Calculated properties

1. hexagonal Bi2Ge3O9 (P6_3/m, no. 176): revTPSS theoretical smallest direct gap 3.06 eV
2. LiH (Fm-3m), on the r2SCAN structure: HISS theoretical smallest direct gap 4.60 eV
3. orthorhombic dicalcium cuprate (Immm, no. 71): B3LYP theoretical smallest direct gap 3.55 eV
4. orthorhombic Na2ZnSn2S6 (Fdd2, no. 43): HSE theoretical smallest direct gap 2.87 eV; vs measured: band gap = 2.71 eV (orthorhombic)
5. orthorhombic indium(I) iodide (Cmcm, no. 63): vdW-DF2 theoretical smallest direct gap 1.76 eV
6. CsSc(SeO3)2 (Pnma), on the r2SCAN structure: CAM-B3LYP theoretical smallest direct gap 9.09 eV; vs measured: optical gap = 5.2 eV (298 K, UV-vis diffuse reflectance)
7. trigonal CaZn2P2 (P-3m1, no. 164), r²SCAN-relaxed geometry: G0W0@r2SCAN theoretical smallest direct gap 2.04 eV
8. wurtzite-stannite copper cadmium germanium sulfide (Pmn2_1, no. 31): r2SCANh theoretical smallest direct gap 1.55 eV; vs measured: band gap = 2.0 eV (wurtz-stannite, 300 K, average or recommended value)